NiFe in P-6m2 was studied in MACE-MPA-0 (machine-learned potential), where its atomic volume equals 11.4 A^3/atom. In the lab, NiFe (P4/mmm) shows a volume of 11.49 Å³/atom (diffraction).